Within PBEsol, monoclinic ordered CdSe<sub>0.25</sub>Te<sub>0.75</sub> (Pm) is found to have a volume per atom of 32.7 Å³ per atom. Within GFN1-xTB (tight binding), rhombohedral ordered AlAs<sub>0.75</sub>Sb<sub>0.25</sub> (R3m) (ε<sub>biax</sub> = +1% in the (0001) plane) is found to have a volume per atom of 22.8 Å³ per atom. cubic Ca2 P1 Sb1 Se6 (Fm-3m) was studied in PBE, where its volume per atom equals 26.7 Å³ per atom. rhombohedral double perovskite Ba<sub>2</sub>LaIrO<sub>6</sub> (ε<sub>biax</sub> = -2.4% in the (0001) plane) was studied in PBE, where its volume per atom equals 15.9 Å³ per atom. tetragonal O6 Sn1 Sr2 Zr1 (I4/m) (ε<sub>biax</sub> = +1.5% in the (001) plane) was studied in rigid-ion Morse (force field), where its volume per atom equals 14.1 Å³ per atom. Within PBEsol, Nb3Co (Pm-3n) is found to have a volume per atom of 15.7 Å³ per atom. Within PBEsol, monoclinic magnesium metasilicate (MgSiO<sub>3</sub>) (C2/m) (ε<sub>biax</sub> = +3% in the (001) plane) is found to have a volume per atom of 10.5 Å³ per atom. As measured, unstrained MgSiO3 (Pbca) has a volume of 10.39 Å³/atom (diffraction). monoclinic Nb2 O8 Ti1 V1 (Cm) (under uniaxial strain of +0.75% in the [001] direction) was studied in LDA, where its volume per atom equals 12.3 Å³ per atom. rhombohedral Fe5 Mn2 (R-3m) (under uniaxial strain of +1.5% in the [0001] direction) was studied in PBE (remark: doubtful), where its volume per atom equals 10.5 Å³ per atom. Within CHGNet 0.3.0 (machine-learned potential), monoclinic Ni3 Pt1 Si4 Ti4 (Pm) (ε<sub>biax</sub> = +1.2% in the (001) plane) is found to have a volume per atom of 13.8 Å³ per atom. hexagonal silicon dioxide (SiO<sub>2</sub>) (P6<sub>2</sub>22) was studied in r2SCAN, where its volume per atom equals 13.7 Å³ per atom. Experiment gives it a volume of 13.23 Å³/atom (diffraction). cubic BaPbO3 (Pm-3m) was studied in PBEsol, where its volume per atom equals 15.7 Å³ per atom. Measurements on BaPbO3 (C2/m) find a volume of 15.47 Å³/atom (diffraction).